Compound & Space group & Case & observed & Theory & Remark & Result \\
\hline
GeMoO$_{4}$ & R$\bar{3}$m, no. 166 & - & - & r2SCAN & - & volumetric mass density 4.96 g/cm^3; E$_{compound}$ − E$_{competing}$ phases 309 meV atom⁻¹; cohesive energy 5.13 eV atom⁻¹; D(E$_{F}$) 0.26 per eV per atom \\
alpha-TeO$_{2}$ & - & - & cohesive energy 3.57 eV per atom (heats of formation) & diffusion Monte Carlo on cohesion (with LDA's fixed nodes) & - & DMC atomization energy per atom 3.51 eV atom⁻¹ \\
Sc$_{3}$Zr$_{3}$NiSb$_{2}$ & P$\bar{6}$2m, no. 189 & - & - & PBEsol & - & volumetric mass density 6.26 g/cm^3; E$_{compound}$ − E$_{competing}$ phases 47 meV atom⁻¹; D(E$_{F}$) 1.16 per eV per atom \\
CoSiTe$_{4}$ & P2/m, no. 10 & - & - & HSE06+D3 & - & formation energy per atom -0.13 eV atom⁻¹ \\
NbO(SeO$_{3}$)F & P3$_{1}$, no. 144 & - & - & r2SCAN+rVV10 & - & volume per atom 14.9 Å³/atom \\
Ni3Pd5Te & C2/m & - & - & PBEsol & the magnetic order is undecided & magnetic moment 0.25 μ_B/atom \\
CoO & P42/mmc & transition: Néel & CoO (Fm-3m): Curie-Weiss temperature -330 K (fcc magnetic ion lattice) & HSE06 fit to orders & - & mean-field Néel temperature T_N from HSE06 energy mapping 259 K; paramagnetic Curie temperature θ$_{p}$ by energy-mapping analysis with HSE06 -280 K; magnon bandwidth from HSE06 energy mapping 63 meV; spin-wave speed c from a spin model fitted to HSE06 energies of magnetic orderings 12.6 km/s \\
BeB$_{10}$CAs$_{2}$ & Cm, no. 8 & - & - & r2SCAN+rVV10 & - & shear modulus of elasticity 170 GPa; Young modulus 390 GPa \\
Ga2V3S6 & P-3 & - & - & r2SCAN+rVV10 & - & formation energy per atom -0.95 eV atom⁻¹ \\
ScZr$_{2}$NbFe$_{8}$ & P3m1, no. 156 & (10$\bar{1}$0) slab & - & r2SCAN+rVV10 & - & specific surface energy 2.55 J/m2 \\
CaTaWC & Cmcm, no. 63 & - & - & r2SCAN & - & volume per atom 20.6 Å³/atom \\
Mo3O4(OH)2 & P21/c & - & - & r2SCAN+U & - & volume per atom 10.1 Å³/atom \\
Ag$_{5}$S$_{3}$ & C2, no. 5 & - & - & r2SCAN+rVV10 & the magnetic order is undecided & magnetic moment 0.01 μ_B/atom \\
Ag3VO4 & Pnma & - & Ag3VO4 (C2/c): volume 14.58 Å³/atom (100 K, diffraction) & HSEsol & - & volume per atom 14.9 Å³/atom \\
AgBSe$_{2}$ & I$\bar{4}$2d, no. 122 & - & - & r2SCAN & - & formation energy per atom -0.13 eV atom⁻¹ \\
ScHf$_{3}$N$_{5}$ & P$\bar{1}$, no. 2 & - & - & r2SCAN & - & volume per atom 12.8 Å³/atom \\
Ta$_{2}$Fe$_{11}$Al$_{13}$ & P1, no. 1 & - & - & the learned potential PET-OMATPES, at its own relaxed structure and not DFT's & - & volume after relaxation with a machine learning potential 13.48 Å³/atom; formation energy ΔE$_{f}$ with structures relaxed and evaluated by a machine-learned interatomic potential -0.173 eV atom⁻¹; energy relative to competing phases from a machine-learning potential at its own optimized geometries 107 meV atom⁻¹ \\
Co$_{2}$N & Pn$\bar{3}$m, no. 224 & - & - & r2SCAN & - & largest local moment 1.68 μB; magnetic polarization J 0.00 T; absolute spin polarisation at the Fermi level 0.00 %; min(E$_{non}$-FM) − E$_{FM}$ -58 meV per magnetic atom \\
LiV$_{3}$O$_{4}$ & I4$_{1}$32, no. 214 & - & - & r2SCAN & - & formation energy per atom -2.41 eV atom⁻¹ \\
YIn$_{3}$O$_{3}$ & P$\bar{3}$m1, no. 164 & non-spin-polarized & - & r2SCAN & - & volumetric mass density 5.80 g/cm^3; cohesive energy 4.67 eV atom⁻¹; D(E$_{F}$) 0.168 per eV per atom \\
L10 MnPt & - & - & - & r2SCAN & - & bulk modulus 182 GPa \\
VMn$_{3}$C & Pm$\bar{3}$m, no. 221 & (310) slab & - & r2SCAN & - & specific surface energy 1.95 J/m2 \\
YBiOS2 & P4/nmm & - & - & vdW-DF3-opt2 & - & formation energy per atom -1.86 eV atom⁻¹ \\
Mg$_{5}$Mo$_{2}$O$_{8}$ & P$\bar{3}$, no. 147 & - & - & r2SCAN+U & - & bulk modulus 166 GPa \\